Simulation summary

compound & symmetry & theory & V/N [Å³ per atom] & experimental value \\
\hline
La2MgSb4 & Pccm & r2SCAN & 31.0 & - \\
NaCuV2O6 & R-3 & r2SCAN & 10.6 & - \\
CrO(OH) & P41 & r2SCAN+rVV10 & 8.6 & CrO(OH) (Pmn21): volume 7.70 Å³/atom (diffraction) \\
YCrV2O6 & C2/c & PBE & 11.2 & - \\
RbMnCl3 & Pm-3m & r2SCAN+U+rVV10 & 25.5 & - \\
Ca2AuZnGe2 & Pmc21 & r2SCAN & 20.7 & - \\
HP2O2F3 & P-1 & r2SCAN+D4 & 14.5 & - \\
barium monoferrite & C2 & r2SCAN+rVV10 & 15.8 & BaFe2O4 (Cmc21): volume 15.40 Å³/atom (diffraction) \\